Calculated properties

crystal; space group; case; method; remark; result; experimental value
K2Na3LiBi2; Pn-3m; -; GGA-PBE; -; magnetic moment per atom 0.00 μB/atom; -
NaNbS2; P63/mmc; -; GGA-PBE; -; "volumetric mass density 4.13 g/cm3; energy above the convex hull of competing phases -52 meV atom⁻¹; cohesive energy per atom 4.79 eV per atom"; -
NaZn2InSe4; R-3m; -; r2SCAN meta-GGA; -; "volumetric mass density 5.15 g/cm3; energy above the convex hull of competing phases 26 meV atom⁻¹; cohesive energy per atom 2.97 eV per atom"; -
Ba2TaAg3P4; P42/nnm; -; r2SCAN meta-GGA; -; "shear modulus 26 GPa; elastic modulus (E) 69 GPa"; -
Na3CaTc4O12; P-42m; double counting: following, kelvin: 600; PBEsol+DMFT at 600 K, paramagnetic; -; "charge gap of the paramagnetic DMFT solution 0.0 eV; DMFT mass enhancement 1.7; γ per formula unit (DMFT) 38.5 mJ/(mol K²); largest screened local moment along one axis from paramagnetic DMFT 0.7 μ_B; largest instantaneous local magnetic moment along one axis from DMFT 1.89 μ_B"; -
LiCAF (LiCaAlF6); P312; -; r²SCANh; -; ΔE_f -3.91 eV per atom; -
cesium tin iodide (CsSnI3); Pnma; -; r²SCAN+rVV10; -; cell volume per atom 45.5 Å³/atom; volume 43.59 Å³/atom (300 K, diffraction)
cadmium chloride (CdCl2); R-3m; -; HSE06+D3; -; cell volume per atom 24.4 Å³/atom; volume 24.94 Å³/atom (diffraction)
LiCaNi3In; P63mc; -; GGA-PBE; -; ΔE_f -0.16 eV per atom; -
alpha-AgGaO2; R-3m; -; r²SCAN+rVV10; -; magnetic moment per atom 0.00 μB/atom; -
Li3YSc2Si3; Amm2; -; GGA-PBE; -; "volumetric mass density 2.91 g/cm3; energy above the convex hull of competing phases 5 meV atom⁻¹; cohesive energy per atom 4.02 eV per atom; DOS at E_F 0.11 per eV per atom"; -
orthorhombic silver indium sulfide; -; -; an optimally tuned hybrid (PBE-based, with a spin-orbit correction); -; calculated lowest direct band gap minus fundamental band gap from the optimally tuned hybrid 0.00 eV; -
Mg3Ag8Ga5; Pm-3m; -; r2SCAN meta-GGA; -; calculated band gap E_g 0.00 eV; -
Ru3SnGeS2; R-3m; -; r2SCAN meta-GGA; the magnetic order is undecided; magnetic moment per atom 0.00 μB/atom; -
Rb3CuSnO5; P21/m; -; r²SCAN+rVV10; -; "volumetric mass density 4.57 g/cm3; cohesive energy per atom 3.97 eV per atom"; -
Zn(OH)2; P212121; -; r²SCAN+rVV10; -; magnetic moment per atom 0.00 μB/atom; -
CaYMnGe2; Cmcm; -; r2SCAN meta-GGA; -; magnetic moment per atom 0.00 μB/atom; -
cadmium orthovanadate (Cd3V2O8); C2/m; -; r2SCAN meta-GGA; -; energy above the convex hull of competing phases 36 meV atom⁻¹; -
KAgThS3; Cmcm; -; an optimally tuned hybrid with spin-orbit coupling; -; calculated band gap E_g 4.02 eV; -
NaTl2LuF6; Fm-3m; -; DD-RSH-CAM with spin-orbit coupling; -; calculated excess of the smallest direct bandgap over the fundamental bandgap at the DD-RSH-CAM level 0.00 eV; -
Ag2HgP2; C2/m; -; r²SCAN+rVV10; -; magnetic moment per atom 0.00 μB/atom; -
lithium ferrite (LiFe5O8); F-43m; -; r²SCAN+U; -; volumetric mass density 4.64 g/cm3; Li0.5Fe2.5O4 (P4332): density 4.75 g/cm³ (ordered structure, x-ray)
Pd5TlAl2; P4/mmm; -; r2SCAN meta-GGA; -; "volumetric mass density 10.67 g/cm3; cohesive energy per atom 4.38 eV per atom; DOS at E_F 0.41 per eV per atom"; -
NaMnF3; Pnma; -; a study of an altermagnet's splitting in HSE06 (with r²SCAN+U+rVV10's k-mesh correction); -; HSE06-calculated average altermagnetic (AM) splitting of opposite-spin bands 0.002 eV; -